First-principles data

formula & space group & case & method & calculated E_gap [eV] & experiment \\
\hline
CdS & P3₂21 & using the HgS cell parameters & HSE06+D3(BJ) & 1.49 & unstrained CdS (P63mc): band gap = 2.4 eV (bulk) \\
coesite (SiO2) & C2/c & -1% biaxial strain in the (010) plane & PBEsol & 5.67 & unstrained SiO2 (quartz, P3121): band gap = 9.0 eV (approximate) \\
Pd₅In₇ & I4mm & - & HSE06 & 0.00 & - \\
Ti₃Zn₂Ga & Cmmm & - & HSE06 & 0.00 & - \\
CuAgAl₂O₄ & I-4 & - & PBEsol & 0.00 & - \\
NbRhGe & F-43m & +0.5% uniaxial strain along [110] & HSE06 & 1.34 & - \\
KCuF2 & R-3m & - & mBEEF & 2.63 & - \\
BaCaCuAg & Amm2 & - & vdW-DF2 & 0.00 & - \\
PdPtB₂ & I-4m2 & under an applied pressure of 4.5 GPa & HSE06 & 0.00 & - \\
TiMoHfC₃ & P3m1 & - & MS-B86bl & 0.00 & - \\
Hg₃Be₅S₅Se₃ & P3m1 & - & sX-LDA & 0.00 & - \\
Sc₃Ni₆ZnIn₂ & Immm & - & TM & 0.00 & - \\
Ta4W4TiRu & P-1 & - & HSE06 & 0.00 & - \\
TlSbCl₆ & C2/m & - & HISS & 3.45 & - \\
thortveitite-type Y₂Si₂O₇ & - & +1% biaxial strain parallel to (001) & HISS & 7.34 & - \\
monoclinic Cu2SiS3 & Cc & +1.2% uniaxial strain along [001] & HSE06 & 2.42 & unstrained Cu2SiS3 (Cc): band gap = 2.56 eV (powder) \\